crystal, space group, theory, remark, formation energy from the elements [eV per atom], measured
Pt1 Te2, P3̄m1, revTPSS, doubtful: it includes the strain energy of another functional's geometry, -0.4, "formation enthalpy -81 kJ/mol (powder, 298.15 K, calorimetry)"